DFT results

lonsdaleite (C) (space group P63/mmc), (10-10) surface, 10.8 Å film, hydrogen-capped by PBEsol => ionization energy 2.92 eV
vacancy-ordered double perovskite Cs<sub>2</sub>SnI<sub>6</sub>, (1 1 1) face, slab thickness = 20.9 Å by PBE => ionization energy 5.71 eV; vs experimental value: Cs2SnI6 (Fm-3m): ionisation energy = 5.94 eV (powder, 300 K, UPS)
CdSiP<sub>2</sub>, (11-20) thin film, thickness t ≈ 8 Å (ordered-cell indices) by PBE => ionization energy 5.15 eV
alpha-cristobalite GeO2 (space group P41212), (001) surface, 9.1 Å film by PBEsol => ionization energy 8.13 eV